Computed values

At the BLYP level, CaPbZr2O6 in Pmm2 (remark: doubtful: it includes the strain energy of another functional's geometry) shows an E_form of -2.94 eV/atom.
At the PET-OMAD-S (machine-learned potential) level, TaWReP3 in Cm shows a cell volume per atom of 14.5 Å³/atom.
At the PBE+D3(BJ) level, Bi2Te2S in R3m shows a calculated direct gap Eg,dir of 0.610 eV. In experiments on Bi2Te2S (R-3m), the band gap is 0.22 eV (polycrystal, from the Seebeck coefficient against temperature).
According to BLYP, L12-ordered Pt₃Ni (remark: doubtful) has a total magnetic moment per atom of 0.32 μB/atom.